{"compound": "tetragonal ordered NaBr0.5Cl0.5", "space_group": "P4/mmm", "method": "DFT-PBE", "ε∞ (isotropic average)": 2.695, "n∞ (orientational average)": 1.642, "extraordinary minus ordinary refractive index": -0.003}
{"compound": "orthorhombic Ti3SiO8", "space_group": "Immm", "method": "DFT-PBEsol", "ε∞ (isotropic average)": 6.992, "n∞ (orientational average)": 2.644}
{"compound": "Tl3AsSe2S", "space_group": "Cm", "method": "DFT (r2SCAN)", "remark": "doubtful", "ε∞ (isotropic average)": 9.141, "n∞ (orientational average)": 3.023}
{"compound": "rhombohedral Ca2SiCO6", "space_group": "R32", "method": "DFT-PBE", "ε∞ (isotropic average)": 2.852, "n∞ (orientational average)": 1.689, "extraordinary minus ordinary refractive index": -0.133}
{"compound": "Sr2OsH6", "space_group": "Fm-3m", "method": "DFT-PBEsol", "ε∞ (isotropic average)": 4.425, "n∞ (orientational average)": 2.103, "extraordinary minus ordinary refractive index": 0.000}
{"compound": "cubic perovskite KZnF3", "space_group": "Pm-3m", "method": "DFT-PBE", "ε∞ (isotropic average)": 2.352, "n∞ (orientational average)": 1.534, "extraordinary minus ordinary refractive index": 0.000, "lab value": "electronic permittivity = 2.17 (single crystal, infrared reflectivity at room temperature), refractive index = 1.53 (at 589 nm)"}
{"compound": "GaP", "method": "DFT-PBE", "ε∞ (isotropic average)": 10.64, "n∞ (orientational average)": 3.262, "extraordinary minus ordinary refractive index": 0.000, "lab value": "electronic permittivity = 9.075 (single crystal), refractive index = 3.2 (optical region)"}
{"compound": "cubic ordered Mg0.25Zn0.75Se", "space_group": "P-43m", "method": "DFT-PBEsol", "ε∞ (isotropic average)": 6.649, "n∞ (orientational average)": 2.579, "extraordinary minus ordinary refractive index": 0.000}
{"compound": "orthorhombic HfGeO4", "space_group": "Cmmm", "method": "DFT-PBEsol", "ε∞ (isotropic average)": 4.685, "n∞ (orientational average)": 2.165}
{"compound": "orthorhombic ordered AlP0.75Sb0.25", "space_group": "Pmm2", "method": "DFT-PBE", "remark": "doubtful", "ε∞ (isotropic average)": 9.329}
{"compound": "tetragonal ordered Sn0.5Si0.5C", "space_group": "P-4m2", "method": "DFT-PBE", "remark": "doubtful", "ε∞ (isotropic average)": 8.552, "n∞ (orientational average)": 2.924}
{"compound": "Sc2AlN3", "space_group": "C2/m", "method": "DFT-PBE", "ε∞ (isotropic average)": 9.053}
{"compound": "orthorhombic TiGeO4", "space_group": "Cmmm", "method": "DFT-PBEsol", "remark": "doubtful", "ε∞ (isotropic average)": 5.975, "n∞ (orientational average)": 2.444}
{"compound": "monoclinic LaScSi2O7", "space_group": "C2", "method": "DFT-PBE", "ε∞ (isotropic average)": 3.531, "n∞ (orientational average)": 1.879}
{"compound": "Al4As2PSb", "space_group": "Pm", "method": "DFT-PBE", "remark": "doubtful", "ε∞ (isotropic average)": 10.05, "n∞ (orientational average)": 3.170}
{"compound": "sulvanite-type Cu3TaSe4", "method": "DFT-PBE", "ε∞ (isotropic average)": 6.836, "n∞ (orientational average)": 2.615, "extraordinary minus ordinary refractive index": 0.000}
{"compound": "Cs2AgSbCl6 double perovskite", "space_group": "Fm-3m", "method": "DFT-PBE", "ε∞ (isotropic average)": 4.690, "n∞ (orientational average)": 2.166, "extraordinary minus ordinary refractive index": 0.000}
{"compound": "Mg2Al3InS8", "space_group": "R-3m", "method": "DFT-PBE", "ε∞ (isotropic average)": 5.798}
{"compound": "tetragonal ordered Si0.5Ge2.5N4", "space_group": "I-4", "method": "DFT-PBEsol", "ε∞ (isotropic average)": 5.596}
{"compound": "monoclinic ZrGeSi4N8", "space_group": "Pm", "method": "DFT (r2SCAN)", "ε∞ (isotropic average)": 4.784, "n∞ (orientational average)": 2.187}
{"compound": "NaLiNb2O6", "space_group": "R3", "method": "DFT (LDA)", "ε∞ (isotropic average)": 5.356, "n∞ (orientational average)": 2.314, "extraordinary minus ordinary refractive index": -0.057}
{"compound": "rock-salt GaN", "space_group": "Fm-3m", "method": "DFT-PBEsol", "remark": "doubtful", "ε∞ (isotropic average)": 8.118, "n∞ (orientational average)": 2.849, "lab value": "GaN (hexagonal, P63mc): refractive index = 2.4; GaN (wurtzite, P63mc): electronic permittivity = 5.4"}
{"compound": "tetragonal SrMgSe2", "space_group": "P4/mmm", "method": "DFT-PBEsol", "remark": "doubtful", "ε∞ (isotropic average)": 6.822, "n∞ (orientational average)": 2.612}
{"compound": "HfZrTiSiO8", "space_group": "I-4m2", "method": "DFT-PBE", "ε∞ (isotropic average)": 4.588, "n∞ (orientational average)": 2.142, "extraordinary minus ordinary refractive index": 0.152}